{"formula": "Ce3GaN", "sg": "Pm-3m", "xc": "r²SCAN", "N(E) within ~0.4 eV of E_F [states/eV per atom]": 1.539, "spin polarisation in the vicinity of the Fermi level [%]": 56.87, "maximum atom-resolved spin moment [Bohr magnetons]": 0.772}
{"formula": "Ca2PdNiZn", "sg": "Imm2, no. 44", "xc": "vdW-DF3-opt1", "volume [Å³/atom]": 19.5}
{"formula": "W2CoPt", "sg": "Pmm2, no. 25", "xc": "r²SCAN", "a-axis lattice constant [Å]": 2.700, "length of lattice vector b [Å]": 4.365, "lattice parameter c [Å]": 4.805, "density [g/cm3]": 18.23, "nearest-neighbor distance averaged over all atoms [Å]": 2.681}
{"formula": "Y6InSnC2", "sg": "Fm-3m, no. 225", "xc": "HSE06", "bulk modulus [GPa]": 86}
{"formula": "ScMo2B4", "sg": "Immm, no. 71", "xc": "PET-OMAD-S (machine-learned potential)", "lowest optical phonon frequency at Γ (imaginary shown as negative) [cm^-1]": 156.8}
{"formula": "InGa2P3", "sg": "Cmc21", "case": "+1.2% biaxial strain in the (100) plane", "xc": "DSH", "calculated bandgap [eV]": 2.10}
{"formula": "Pd2AuIn2", "sg": "P3m1, no. 156", "xc": "HSE06", "calculated bandgap [eV]": 0.00}
{"formula": "In2GaAsSb2", "sg": "P-4m2, no. 115", "case": "at 4 gigapascals", "xc": "PET-MAD-S 1.6 (machine-learned potential)", "lowest optical phonon frequency at Γ (imaginary shown as negative) [cm^-1]": 31.07}
{"formula": "SrScAl2", "sg": "Amm2, no. 38", "xc": "PBEsol", "density [g/cm3]": 3.142, "nearest-neighbor distance averaged over all atoms [Å]": 2.874, "a-axis lattice constant [Å]": 4.445, "length of lattice vector b [Å]": 3.534, "lattice parameter c [Å]": 12.55, "average Sc-site bond length (6 nearest neighbors) [Å]": 2.945}
{"formula": "Cd2HgZnSe4", "sg": "R3m, no. 160", "xc": "r²SCAN", "remark": "without LO-TO splitting", "highest Γ-point phonon frequency [cm^-1]": 220}
{"formula": "Ga4AlP4As", "sg": "Imm2, no. 44", "case": "(010) in-plane biaxial strain of -1.6%", "xc": "HSE06", "calculated lowest direct band-gap energy E_dir [eV]": 1.965}
{"formula": "Sn3Ge8Si", "sg": "P3m1", "case": "+4.5% shear strain between [11-20] and [0001]", "xc": "r²SCAN", "energy relative to the unstrained structure [meV atom⁻¹]": 5.598, "tangential stress [GPa]": 1.562}
{"formula": "ZnHg3Te4", "sg": "R3m, no. 160", "xc": "optPBE-vdW", "heat of formation [eV/atom]": -0.15}
{"formula": "Pt6CuSb", "sg": "Fm-3m, no. 225", "xc": "rev-vdW-DF2", "calculated bandgap [eV]": 0.00}
{"formula": "Hf3TaAl2C2", "sg": "P3m1, no. 156", "xc": "r²SCAN", "calculated bandgap [eV]": 0.00}
{"formula": "La2PdZn", "sg": "Amm2, no. 38", "xc": "PBEsol", "bulk modulus [GPa]": 53}
{"formula": "alpha-zinc pyrovanadate", "case": "-1.5% [001] uniaxial strain, lateral dimensions fixed", "xc": "r²SCAN", "static dielectric constant ε_0": 9.3, "expt.": "unstrained Zn2V2O7 (C2/c): static permittivity = 9.67 (polycrystal, microwave dielectric measurement)"}
{"formula": "W2CSi", "sg": "Pmn21, no. 31", "xc": "r²SCAN", "heat of formation [eV/atom]": 0.09}
{"formula": "KNaC2N2", "sg": "C2/c, no. 15", "xc": "HSE06", "remark": "doubtful: it includes the strain energy of another functional's geometry", "formation energy referenced to the Pmmn phases of NaCN and KCN [meV atom⁻¹]": -5.071}
{"formula": "AgCu2Sn", "sg": "Ama2, no. 40", "xc": "PBEsol", "N(E) within ~0.2 eV of E_F [states/eV per atom]": 0.264, "arithmetic mean of the Voigt and Reuss shear moduli [GPa]": 34.28, "isotropic Young's modulus in the Voigt–Reuss–Hill (VRH) scheme [GPa]": 93.49, "ν (Hill average)": 0.363, "polycrystalline P-wave velocity [km/s]": 4.097, "transverse elastic wave velocity in the polycrystal [km/s]": 1.897}
{"formula": "ZrTiS4", "sg": "Imma", "xc": "PBEsol", "highest zone-center phonon frequency of the computed cell [cm^-1]": 354.9}
{"formula": "PMCA CZTS", "xc": "PBEsol", "N(E) within ~0.4 eV of E_F [states/eV per atom]": 0.151}
{"formula": "In2P2S2Te3Se3", "sg": "P1, no. 1", "xc": "PBEsol", "bulk modulus [GPa]": 19}
{"formula": "In2BP3", "sg": "I-4m2, no. 119", "case": "+3% [001] uniaxial strain", "xc": "PBEsol", "remark": "without LO-TO splitting", "highest Γ-point phonon frequency [cm^-1]": 602}